Calculated properties

AuCd-type MoPt, uniaxial strain ∥ [100]: -0.5%
functional: r²SCAN
unit-cell parameter a: 4.453 Å
unit-cell edge length b: 2.731 Å
cell length c: 4.962 Å
volumetric mass density: 16.02 g/cc
avg. NN distance rNN: 2.731 Å
minimum first-shell coordination distance d_min of Pt: 2.731 Å
measured: MoPt (Pmma): a = 4.475, b = 2.729, c = 4.914 Å (on the paper's own axes); unstrained MoPt (phase not stated): density 15.7 g/cm³ (approximate)

CoIrSi4 (P4/mmm)
functional: WC
computed bandgap: 0.00 eV

Nb2MoCu (P4/mmm)
functional: PET-OMat-S (machine-learned potential)
arithmetic mean of the Voigt and Reuss shear moduli: 63.90 GPa
E_VRH: 171.5 GPa
elastic stiffness coefficient c11: 285.5 GPa
elastic stiffness coefficient c12: 140.1 GPa
elastic stiffness coefficient c13: 130.6 GPa
elastic stiffness coefficient c33: 254.7 GPa

YScTe4 (C2/c)
functional: GGA-PBEsol
volume per atom: 27.4 Å³/atom

Mg4LaIn3 (P4/mmm)
functional: HISS
computed bandgap: 0.00 eV

HfTiCoIn (P4mm), uniaxial strain ∥ [110]: -2%
functional: r²SCAN
magnetization M: 0.36 μ_B/atom

CdHgSTe (P3m1), ε_biax = +1.5% in the (11-20) plane
functional: LDA
E_strained − E_unstrained: 2.898 meV atom⁻¹
average in-plane stress (tensile positive): 1.101 GPa

K3NaCl8F4 (I4/mmm)
functional: HSE
computed bandgap: 3.96 eV

C18H8B2N4O4 (P-1)
functional: CHGNet 0.3.0+D3(BJ) (machine-learned potential)
remark: without LO-TO splitting
highest phonon wavenumber at q = 0 (without LO–TO splitting): 3337 cm-1

Be2Hf (P6/mmm), +2.25% uniaxial strain along [11-20]
functional: HSE12s
computed bandgap: 0.00 eV

CsKTeSe (P3m1), uniaxial strain ∥ [11-20]: +1.2%
functional: HSE
volume per atom: 45.5 Å³/atom

Ti2WAl3 (Cmmm)
functional: PET-OMat-S (machine-learned potential)
frequency of the lowest Γ-point optical mode (negative values denote imaginary frequencies): 167.4 cm-1

FrKMnF5 (Pmmm)
functional: GGA-PBEsol
largest on-site spin moment: 3.280 μB

ZrVPd2Si4 (Pmmm)
functional: WC
volume per atom: 14.4 Å³/atom

Co4Ni3Ga (I4/mmm), ε_biax = -1% in the (001) plane
functional: r²SCAN
density of states within about 0.2 eV of the Fermi energy: 0.788 states/eV per atom
spin polarisation near the Fermi level: -63.13 %
largest on-site spin moment: 1.842 μB

RhGa (P213), ε_biax = +1% in the (001) plane
functional: PET-MAD-S 1.6 (machine-learned potential)
volume per atom: 14.2 Å³/atom
measured: unstrained RhGa (Pm-3m): volume 13.55 Å³/atom (diffraction)

LaPt4CuGa2 (C2/m), ε_biax = -0.75% in the (001) plane
functional: SevenNet-l3i5 (machine-learned potential)
E_strained − E_unstrained: 1.298 meV atom⁻¹
average in-plane stress (tensile positive): -1.604 GPa

AgHg2AlSe2S2 (P1)
functional: GGA-PBEsol
volume per atom: 24.7 Å³/atom

GdSH (P-6m2)
functional: GGA-PBEsol
direction-averaged hole mass mh (harmonic mean): 0.153 m₀
largest on-site spin moment: 6.802 μB

PtIrNi (P3m1)
functional: vdW-DF-C09
remark: doubtful: it includes the strain energy of another functional's geometry
heat of formation: 0.08 eV/atom

IrNiCuAl (P4mm)
functional: GGA-PBEsol
remark: doubtful
cell length c: 5.759 Å

Na2CoSe2 (Ibam), magnetic ordering: UUD
functional: HSE
magnetization M: 0.20 μ_B/atom

BaGe3Te4 (Pm)
functional: HSE
volume per atom: 31.9 Å³/atom

pyrite PtP2
functional: GGA-PBEsol
volume per atom: 15.4 Å³/atom
measured: volume 15.40 Å³/atom (diffraction)